Simulation summary

LAK run on AlCl3 [C2/m] finished: length of lattice vector a = 5.964 Å, lattice constant b = 10.321 Å, lattice parameter c = 6.148 Å, unit-cell angle β = 108.34 ° [measured: a = 5.914, b = 10.234, c = 6.148 Å (diffraction structure refinement, on the paper's own axes)]
optB88-vdW run on Si finished: length of lattice vector a = 5.470 Å [measured: a = 5.43 Å (298 K)]